Computed values

Compound & Space group & System & measured & Method & Remark & Result \\
\hline
Ga2 Pd2 U1 & I4/mmm & - & - & hybrid DFT (HSE06) & - & theoretical band gap 0.0 eV \\
Ga1 W1 & I4$_{1}$/amd & - & - & DFT (r2SCAN) & - & density of states within about 0.4 eV of the Fermi level 0.545 states/eV per atom \\
RuNi2Si2 & I4/mmm & - & - & RPA@r2SCAN & - & formation energy -0.1 eV per atom \\
Au1 P2 Zr1 & P4/nmm & - & - & DFT (PBEsol) & - & formation energy -0.6 eV per atom \\
Ca1 Cs2 Mn2 Te4 & C2/m & +0.8% (010) biaxial strain & - & PET-OMat-S (machine-learned potential) & - & energy relative to the unstrained cell 0.553 meV/atom; mean in-plane stress, positive in tension 0.282 GPa \\
N5 Nb4 Ta1 & R-3m & at a pressure of 4.5 GPa & - & DFT (r2SCAN) & - & density of states within about 0.2 eV of the Fermi level 0.448 states/eV per atom \\
BaSi2 & P4332 & -1.5% biaxial strain in the (001) plane & - & SevenNet-0 (machine-learned potential) & - & lowest optical phonon at the zone centre (negative if imaginary) 34.51 cm⁻¹ \\
alpha-beryllium monoxide & - & - & volume 6.90 Å³/atom (diffraction) & DFT (PBEsol) & - & volume 7 Å³ per atom \\
Co1 Ir3 & I4/mmm & - & - & PBEsol+SOC & - & magnetic moment 0.2 μB per atom \\
half-Heusler TiPtGe & - & - & - & PBEsol+DMFT & - & largest lasting moment of a d shell in the paramagnet 0.000 μB; largest instantaneous moment of a d shell 1.572 μB \\
Ni$_{3}$Al (trinickel aluminide) & Cmmm & - & Ni3Al (Pm-3m): formation enthalpy -162 kJ/mol (solution calorimetry) & DFT (r2SCAN) & - & formation energy -0.3 eV per atom \\
Ga5AsSb4 & I-4 & +1.5% biaxial strain in the (110) plane & - & DFT (PBEsol) & - & energy relative to the unstrained cell 3.417 meV/atom; mean in-plane stress, positive in tension 1.433 GPa \\
Cd1 Cu7 O8 & P3m1 & - & - & MACE-MPA-0 (machine-learned potential) & - & shear modulus (Hill average) 14.52 GPa; Young's modulus (Hill average) 41.87 GPa; elastic constant C11 144.6 GPa; elastic constant C12 123.2 GPa; elastic constant C13 97.28 GPa; elastic constant C33 157.3 GPa \\
As4 Hg1 Sc4 Se1 & R3m & - & - & mBEEF & doubtful: it includes the strain energy of another functional's geometry & formation energy -0.9 eV per atom \\
In1 K1 Se2 & R-3m & - & - & hybrid DFT (HSE06) & - & bulk modulus 40 GPa \\
C$_{10}$H$_{24}$N$_{2}$NiO$_{6}$ & C2 & - & - & optB86b-vdW+U & - & magnetic moment 0.0 μB per atom \\
Hf3ZrPd4Ge4 & Pm & +0.5% biaxial strain in the (001) plane & - & PBE0 & - & energy relative to the unstrained cell 0.792 meV/atom; mean in-plane stress, positive in tension 1.487 GPa \\
As4 Mg1 Sn2 Zn1 & Ama2 & - & - & DFT (r2SCAN) & - & density 4.904 g/cm³; mean distance to the nearest neighbour 2.509 Å; lattice constant a 8.422 Å; lattice constant b 8.420 Å; lattice constant c 11.97 Å \\
Co2 Mo3 Ni1 Si3 & P3m1 & +1% uniaxial strain parallel to [1-100] & - & r2SCAN+rVV10 & - & density of states within about 0.2 eV of the Fermi level 0.523 states/eV per atom; energy relative to the unstrained cell 0.350 meV/atom; uniaxial stress, positive in tension 0.970 GPa \\
Ca1 Li2 S6 Y3 & C2/m & - & - & hybrid DFT (HSE06) & - & formation energy -2.1 eV per atom \\
3R-niobium(IV) sulfide & - & under uniaxial strain of +3% in the [11-20] direction, other dimensions fixed & - & DFT-LDA & - & mean Fermi velocity 2.440 10⁵ m/s; energy relative to the unstrained cell 9.565 meV/atom; uniaxial stress, positive in tension 5.341 GPa \\
Au6 Cs1 Rb1 Se4 & Cm & - & - & SevenNet-l3i5 (machine-learned potential) & - & formation energy -0.3 eV per atom \\
Cr2 Nb1 O8 V1 & Pmmm & lattice fixed to that of Ti$_{2}$NbVO$_{8}$ & - & hybrid DFT (HSE06) & - & magnetic moment 0.5 μB per atom \\
C$_{8}$H$_{9}$NTe & P-1 & - & - & r2SCAN+rVV10 & doubtful & hole mass (harmonic mean over directions) 4.507 m_e \\
Co5 Cu4 Ni1 & P3m1 & - & - & DFT (PBEsol) & - & density of states within about 0.2 eV of the Fermi level 0.921 states/eV per atom; spin polarisation near the Fermi level -61.77 %; largest spin moment on one atom 1.653 μB \\
La1 Li2 S1 Sb1 Te3 & Pm & - & - & hybrid DFT (HSE06) & - & volume 28 Å³ per atom \\
Cd5 S5 Se1 Zn1 & Cm & - & - & DFT (r2SCAN) & - & volume 25 Å³ per atom \\
F11 O5 Sb7 & C2 & at a pressure of 2.5 GPa & - & hybrid DFT (HSE06) & - & theoretical smallest direct gap 4.896 eV \\
La5Cu4Al & P4/mmm & - & - & r2SCAN+SOC & - & formation energy -0.2 eV per atom \\
Sr3 Tl1 & P4/mmm & lattice fixed to that of Sr$_{3}$Al & - & DFT-LDA & - & shear modulus (Hill average) 12.15 GPa; Young's modulus (Hill average) 31.89 GPa; elastic constant C11 48.10 GPa; elastic constant C12 15.50 GPa; elastic constant C13 25.16 GPa; elastic constant C33 29.95 GPa \\
Be2 S1 Se2 Zn1 & Cmc2$_{1}$ & - & - & DFT (r2SCAN) & - & density 4.226 g/cm³; mean distance to the nearest neighbour 2.189 Å; lattice constant a 11.01 Å; lattice constant b 6.406 Å; lattice constant c 6.093 Å; mean distance from the Be site to its 4 nearest neighbours 2.210 Å \\
Co7 V3 & C2/m & -1% (100) biaxial strain & - & DFT (PBEsol) & - & volume 10 Å³ per atom \\